We ran DFT (PBE) on tetragonal EuGa2Al2 (I4/mmm) and found that its mean atomic volume is 20.3 A^3/atom. When Zr2GeSiS2 (P-4m2) (-0.8% biaxial strain in the (001) plane) is calculated with LAK, the strain energy per atom is 2.303 meV atom⁻¹ and the ⟨σ_∥⟩ (tension positive) is -2.271 GPa. We ran DFT (PBEsol) on tetragonal SrBaF4 (P4/mmm) and found that its mean atomic volume is 17.7 A^3/atom. When trigonal Cu2NBr (P3m1) is calculated with DFT (PBE), the ρ is 5.500 g cm⁻³, the average nearest-neighbour interatomic distance is 2.055 Å, the unit cell dimension a is 3.361 Å, the c is 6.819 Å and the average distance from the Cu site to the atoms in its nearest-neighbour shell is 1.932 Å. We ran DFT (PBEsol) on tetragonal Nb2CN (P4/mmm) ((001) plane strained biaxially by -1%) and found that its D(E) averaged from about 0.2 eV below to about 0.2 eV above E_F is 0.419 states/eV per atom, its mean Fermi speed is 7.950 10⁵ m/s, its strain energy per atom is 5.496 meV atom⁻¹ and its ⟨σ_∥⟩ (tension positive) is -8.071 GPa. We ran DFT (r2SCAN) on trigonal Mg2CoF6 (P-31c) and found that its magnetic moment per atom is 0.33 μB/atom. We ran HSE06@PBE on MgCd2ZnS4 (P3m1) and found that its calculated energy gap is 2.69 eV. When Sn3Ge3N8 (R-3m) (+2.25% biaxial strain in the (0001) plane) is calculated with DFT (PBEsol), the strain energy per atom is 15.69 meV atom⁻¹ and the ⟨σ_∥⟩ (tension positive) is 9.498 GPa. When tetragonal BaMnPb2 (I4/mmm) is calculated with PET-OMat-S (machine-learned potential) (remark: not the ground state), the mean atomic volume is 33.8 A^3/atom. We ran DFT (PBEsol) on Ba4GaTaO8 (C2/m) and found that its calculated energy gap is 3.12 eV. We ran vdW-DF on TaVW2 (Pmmm) and found that its mean atomic volume is 16.4 A^3/atom. When GaSb is calculated with DFT (PBE), the mean atomic volume is 30.0 A^3/atom. When rhombohedral LiNaTa2O6 (R3) is calculated with SevenNet-l3i5 (machine-learned potential), the incompressibility is 104 GPa. When CdTe is calculated with DFT (PBE), the mean atomic volume is 36.3 A^3/atom. In the lab, CdTe (F-43m) shows a volume of 34.01 Å³/atom (diffraction). When orthorhombic CaTiO3 (under uniaxial strain of +1% in the [001] direction, other dimensions fixed) is calculated with r²SCAN0, the calculated E_g (direct) is 4.913 eV. Measurements on unstrained CaTiO3 (orthorhombic perovskite, Pnma) find a smallest direct gap of 3.5 eV (Gamma-Gamma, approximate). When tetragonal Cs2SnGeBr6 (P4/m) is calculated with MACE-MPA-0 (machine-learned potential), the shear modulus (VRH average) is 11.22 GPa, the E_Hill is 28.53 GPa, the single-crystal elastic constant C11 is 34.75 GPa, the single-crystal elastic constant C12 is 18.38 GPa, the single-crystal elastic constant C13 is 8.96 GPa and the single-crystal elastic constant C33 is 45.01 GPa.